First-principles data

compound & space group & system & functional & remark & result & measured \\
\hline
FeZnPb2O6 & R3 & - & DFT (r2SCAN) & - & net magnetization 0.41 μB/atom & - \\
orthorhombic BaYb$_{2}$NiO$_{5}$ (barium ytterbium nickel oxide) & Immm, no. 71 & -0.75% [001] uniaxial strain & DFT-PBEsol & doubtful & volume 12.7 A^3/atom & unstrained BaYb2NiO5 (Immm): volume = 13.11 Å³/atom (diffraction) \\